- C4H5NO4S (P-1): r2SCAN+D3(BJ) largest H–ligand distance in the first coordination shell 1.092 angstrom
- Pd4NiAgIn6 (I4/mmm): DFT-PBEsol (remark: without LO-TO splitting) highest optical phonon frequency at Γ 171 1/cm
- HfTa3Zr4 (Cmmm): MACE-MPA-0 (machine-learned potential) ΔE<sub>f</sub> 0.16 eV atom⁻¹
- orthorhombic UPb<sub>2</sub> (Cmmm, No. 65): DFT-PBEsol cell volume per atom 26.3 Å3/atom
- orthorhombic Zr<sub>2</sub>TiPt<sub>4</sub>Si<sub>4</sub> (Immm, No. 71), [010] axis strained uniaxially by +2.4%: DFT (LDA) DOS near E<sub>F</sub> (about ±0.4 eV) 0.432 states/eV per atom
- triclinic Li<sub>2</sub>Ba<sub>7</sub>Cd<sub>2</sub>P<sub>12</sub>O<sub>40</sub> (P-1, No. 2): DFT-PBEsol m<sub>e</sub>* 1.00 mₑ
- B2S2O9 (C2), at 1.5 GPa: rev-vdW-DF2 m<sub>e</sub>* 0.68 mₑ
- tetragonal AgCuHgGeTe<sub>4</sub> (I-4, No. 82), [110] axis strained uniaxially by +1.6%: optPBE-vdW cell volume per atom 32.0 Å3/atom
- tetragonal BaMnAs<sub>2</sub> (I4/mmm, No. 139), at 1.5 gigapascals: PBEsol+DMFT calculated band-gap energy 0.00 eV
- Ti3Co3RuAl (C2221): DFT-PBEsol cell volume per atom 12.8 Å3/atom
- orthorhombic Ag<sub>2</sub>Al (Cmmm, No. 65), [010] axis strained uniaxially by +1%: DFT-PBEsol calculated band-gap energy 0.00 eV
- tetragonal Li<sub>3</sub>BiTe<sub>4</sub> (I4/mmm, No. 139): DFT-HSE06 (remark: doubtful: it includes the strain energy of another functional's geometry) ΔE<sub>f</sub> -0.49 eV atom⁻¹
- tetragonal Cd<sub>2</sub>TeSO<sub>8</sub> (P-4m2, No. 115): SevenNet-l3i5 (machine-learned potential) ΔE<sub>f</sub> -1.00 eV atom⁻¹
- δ-WN (P-6m2, No. 187), under +2.25% shear between [0001] and [1-100]: HSE03 calculated band-gap energy 0.00 eV
- Ga4TeSeS2, sheet, -0.75% uniaxial strain along a shortest lattice vector: MS2 (remark: doubtful) conduction band minimum below the vacuum level 3.80 eV
- MnAg10 (C2/m): DFT-PBEsol cell volume per atom 16.4 Å3/atom
- PbGe13Si2 (P3m1): DFT-PBEsol cell volume per atom 23.5 Å3/atom
- trigonal ordered PtSe<sub>1.75</sub>Te<sub>0.25</sub> (P3m1, No. 156): HSE06+D3(BJ) ΔE<sub>f</sub> -0.46 eV atom⁻¹
- NbIr2Co (P4/mmm): DFT-HSE06 (remark: without LO-TO splitting) highest optical phonon frequency at Γ 240 1/cm
- monoclinic C<sub>6</sub>H<sub>6</sub>S<sub>6</sub> (P2<sub>1</sub>/c, No. 14), [010] axis strained uniaxially by +2.4%: HSE06+D3 cell parameter a 8.081 angstrom, lattice constant b 6.309 angstrom, cell length c 10.23 angstrom, ρ<sub>calc</sub> 1.760 g/cm3, ⟨d<sub>NN</sub>⟩ 1.311 angstrom, shortest bond length from C to its first coordination sphere 1.084 angstrom; vs lab value: C6H6S6 (P21/c): a = 8.111, b = 6.146, c = 10.242 Å (293 K, X-ray diffraction, on the paper's own axes)
- tetragonal Lu<sub>2</sub>NiAl<sub>4</sub>Si<sub>2</sub> (I4/mmm, No. 139): DFT-PBEsol cell volume per atom 16.9 Å3/atom
- rhombohedral FeIn<sub>2</sub>SnO<sub>6</sub> (R3, No. 146): SevenNet-l3i5 (machine-learned potential) (remark: without LO-TO splitting) highest optical phonon frequency at Γ 570 1/cm
- hexagonal Ti<sub>3</sub>Co<sub>2</sub>Au<sub>3</sub> (P-62m, No. 189): DFT-HSE06 DOS near E<sub>F</sub> (about ±0.2 eV) 0.444 states/eV per atom
- rhombohedral Al<sub>2</sub>NP (R3m, No. 160), at 2 gigapascals: SCAN cell volume per atom 14.7 Å3/atom
- Ba2Ti13O22 (Cmce): PET-OMat-S (machine-learned potential) cell volume per atom 11.3 Å3/atom; vs lab value: volume = 11.20 Å³/atom (diffraction)
- C15 TmAl<sub>2</sub>: DFT-PBEsol net spin moment 0.43 μB/atom; vs lab value: saturation moment per atom = 1.56 μB (C15)
- tetragonal Zr<sub>3</sub>Fe<sub>2</sub>Co (P4/mmm, No. 123): SevenNet-l3i5 (machine-learned potential) bulk modulus K 150 GPa
- cubic Mg<sub>6</sub>PbO<sub>8</sub> (Fm-3m, No. 225): DFT-r2SCAN ρ<sub>calc</sub> 5.023 g/cm3, ⟨d<sub>NN</sub>⟩ 2.141 angstrom, cell parameter a 8.600 angstrom, average distance from the Pb site to its 6 nearest neighbors 2.130 angstrom
- cubic TaRuCoGa (F-43m, No. 216), +1% (111) biaxial strain: DFT (LDA) net spin moment 0.18 μB/atom
- Fe2Pd3Ni (C2/m): MACE-MPA-0 (machine-learned potential) Voigt–Reuss–Hill shear modulus 72.81 GPa, Young's modulus (Voigt–Reuss–Hill average) 190.8 GPa, Poisson's ratio (Hill) 0.310, polycrystalline P-wave velocity 5.201 km/s, transverse sound velocity v<sub>t</sub> of the polycrystalline aggregate 2.728 km/s, Debye temperature from elastic constants 378.2 K
- C2CdN2Se2 (P21/c): r2SCAN+D3(BJ) average distance from the Cd site to its 4 nearest neighbors 2.517 angstrom
- L12 Fe3Ga (Pm-3m): DFT (LDA) DOS near E<sub>F</sub> (about ±0.2 eV) 0.652 states/eV per atom, Fermi velocity averaged over the Fermi surface 2.475 10⁵ m/s, spin polarization ratio near the Fermi energy -0.46 %, maximum site-projected spin moment 2.287 μB; vs lab value: Fe3Ga (Fm-3m): ordered moment = 1.7 μB (for Fe)